First-principles data

## Zr2NbC2 (space group C2/c, monoclinic)
TM results
density of states N(E) averaged over approximately EF ± 0.2 eV: 0.431 states/eV per atom

## ordered In0.75Ga0.25As (space group P-4m2, tetragonal), +1.5% biaxial strain in (110), no Poisson relaxation
DFT-r2SCAN results
remark: without LO-TO splitting
highest Γ-point phonon frequency: 239 cm^-1

## ordered GaAlTe0.5S1.5Se (space group P1, triclinic)
DFT-HSE06 results
cell parameter a: 6.680 Å
unit cell dimension b: 6.715 Å
c lattice constant: 6.874 Å
mass per unit volume: 3.777 g/cm3
mean nearest-neighbour distance: 2.297 Å

## SnPo (space group F-43m)
PBEsol+SOC results
remark: without LO-TO splitting
highest Γ-point phonon frequency: 101 cm^-1

## PbZn3S2Se2 (space group Pm, monoclinic), keeping the HgZn3S2Se2 lattice
DFT-HSE06 results
lowest zone-center optical phonon frequency (negative if imaginary): 25.66 cm^-1

## Sr2Cu2NiO2Se2 (space group I4/mmm, tetragonal)
MACE-MPA-0 (machine-learned potential) results
remark: doubtful: it relaxed to a cell whose proportions differ from the given one's by over 8%; without LO-TO splitting
highest Γ-point phonon frequency: 480 cm^-1

## Ba2LuVO6 (space group Fm-3m, cubic)
DFT-PBEsol results
bulk modulus B: 156 GPa

## Co2AlGe2 (space group P-3m1, trigonal), under biaxial strain of +2% in the (0001) plane
HSEsol+SOC results
calculated band gap Eg: 0.0 eV

## Po3Se4S2 (space group P1, triclinic)
r2SCAN+D3(BJ) results
mh* (harmonic average over directions): 0.238 mₑ
maximum zone-centre vibrational frequency of the computational cell: 321.6 cm^-1
ΔH_mix relative to PoSe2 (C2/m) and PoS2 (C2/m): 7.277 meV/atom

## Mg2PbGeAs4 (space group I-4, tetragonal)
DFT-r2SCAN results
lowest zone-center optical phonon frequency (negative if imaginary): 60.02 cm^-1

## LiLa2AuO2Te2 (space group P-4m2), -0.75% biaxial strain in the (001) plane
DFT-HSE06 results
atomic volume: 21 A^3/atom

## B2NP (space group P-4m2)
PET-OMAD-S (machine-learned potential) results
formation energy: -0.5 eV per atom

## CaCoPtO6 (space group P312, trigonal)
r2SCAN+rVV10 results
atomic volume: 12 A^3/atom

## HgMoO4 (space group C2/c, monoclinic), under biaxial strain of -2.4% in the (100) plane
DFT-r2SCAN results
unit cell dimension b: 5.989 Å
c lattice constant: 5.015 Å
mass per unit volume: 7.470 g/cm3
mean nearest-neighbour distance: 1.845 Å
minimum first-shell distance around Mo: 1.725 Å
longest Mo–neighbour distance in the first coordination sphere: 1.926 Å
measured: HgMoO4 (C2/c): a = 11.282, b = 6.055, c = 5.154 Å (structure determination, on the paper's own axes)

## Hf2CS (space group R-3m, rhombohedral)
PET-MAD-S 1.6 (machine-learned potential) results
second-order elastic constant C44: 117.9 GPa
polycrystalline Poisson's ratio ν (Hill average): 0.217
polycrystalline P-wave velocity: 5.392 km s⁻¹
polycrystalline transverse sound velocity: 3.243 km s⁻¹
Debye temperature from elastic constants: 432.8 K

## CdCN2 (space group R-3m)
DFT-r2SCAN results
cell parameter a: 3.547 Å
c lattice constant: 14.55 Å
mass per unit volume: 4.790 g/cm3
mean nearest-neighbour distance: 1.514 Å
measured: a = 3.532, c = 14.555 Å (diffraction)

## Sc3AsS2Se4 (space group Cm, monoclinic), uniaxial strain ∥ [010]: +0.75%
r2SCAN+D3(BJ) results
atomic volume: 23 A^3/atom

## Cu4PtAl5 (space group P4/mmm, tetragonal)
DFT-r2SCAN results
lowest zone-center optical phonon frequency (negative if imaginary): 65.52 cm^-1

## PbVAsO6 (space group P312, trigonal)
DFT-PBEsol results
calculated minimum direct band gap: 0.295 eV

## KLaSnF6 (space group P3)
DFT-PBEsol results
calculated band gap Eg: 4.0 eV

## ordered Mg0.2Zn0.8Se0.4Te0.6 (space group R3m, rhombohedral), uniaxial strain ∥ [1-100]: -2%
DFT-r2SCAN results
lowest zone-center optical phonon frequency (negative if imaginary): 27.86 cm^-1

## ZnHg4Se4Te (space group I-4m2)
MACE-MPA-0 (machine-learned potential) results
formation energy: -0.3 eV per atom

## RaPdO3 (space group P6_3mc, hexagonal)
DFT-PBEsol results
atomic volume: 16 A^3/atom

## Mg3HgSe2Te2 (space group R3m)
DFT-HSE06 results
calculated band gap Eg: 1.2 eV

## ordered W0.5Mo0.5Al (space group Pmmm, orthorhombic)
optPBE-vdW results
remark: without LO-TO splitting
highest Γ-point phonon frequency: 364 cm^-1

## ordered Ga0.5Al0.5As (space group P2_1/m, monoclinic)
DFT (LDA) results
calculated band gap Eg: 0.2 eV

## ScZrRuPt (space group F-43m, cubic), under biaxial strain of +1% in the (001) plane
BLYP results
atomic volume: 19 A^3/atom

## InB2P2Sb (space group P3m1, trigonal)
BEEF-vdW results
remark: without LO-TO splitting
highest Γ-point phonon frequency: 677 cm^-1

## chalcopyrite CuAlS2, under 4 GPa pressure
M08-SO results
calculated band gap Eg: 5.4 eV
measured: CuAlS2 (I-42d) at ambient pressure: band gap = 3.4 eV

## Hf2TaTi3N6 (space group R32, rhombohedral)
r2SCAN+SOC results
density of states N(E) averaged over approximately EF ± 0.4 eV: 0.353 states/eV per atom

## ordered Ga0.2Al0.8N (space group Imm2, orthorhombic)
DFT-r2SCAN results
mass per unit volume: 3.875 g/cm3
mean nearest-neighbour distance: 1.894 Å
cell parameter a: 3.109 Å
unit cell dimension b: 15.54 Å
c lattice constant: 4.393 Å
N-site bond length averaged over the 4 nearest neighbours: 1.903 Å

## Mg3BAsO3 (space group P6_3/mmc, hexagonal)
SOGGA results
remark: doubtful
⟨ε∞⟩: 8.165
static refractive index n(0) averaged over directions: 2.857